Computed values

| formula | symmetry | method | formation energy per atom [eV per atom] | observed |
|---|---|---|---|---|
| GdNiIrSi2 | I-4m2, #119 | r2SCAN | -0.96 | - |
| ThMnSb2 | P4/nmm, #129 | r2SCAN | -0.66 | - |
| TlLaO2 | R-3m | r2SCAN+rVV10 | -2.48 | - |
| Nb3Zn4Al3 | Cmmm | r2SCAN | -0.32 | - |
| B2O3-II | - | PBE | -2.33 | B2O3 (α, hexagonal, P3121): formation enthalpy -302 kcal/mol (298 K) |
| La2Os2I | P63/mmc | r2SCAN+rVV10 | -0.66 | - |
| V2MnBC2 | Cmcm, #63 | PBE | -0.49 | - |
| CdZnTe2 | R3m, #160 | r2SCAN+rVV10 | -0.50 | - |
| K2IrH5 | Fmm2, #42 | r2SCAN | -0.27 | - |
| cubic Laves phase NdIr2 | - | PBE | -0.68 | formation enthalpy -202.8 kJ/mol (powder, direct synthesis calorimetry) |
| Hf5Al3C | P6_3/mcm, #193 | r2SCAN | -0.52 | - |
| Tl4CdTe3 | I4/mcm, #140 | r2SCAN+rVV10 | -0.34 | - |
| AgNiF6 | P-1, #2 | r2SCAN+U | -1.49 | - |
| NiAuGe2 | P-3m1, #164 | r2SCAN | -0.09 | - |
| Cs2MgAs2 | Ibam, #72 | r2SCAN+rVV10 | -0.54 | - |
| L21 Ni2HfAl | - | r2SCAN | -0.64 | formation enthalpy -232.8 kJ/mol (high-temperature direct synthesis calorimetry) |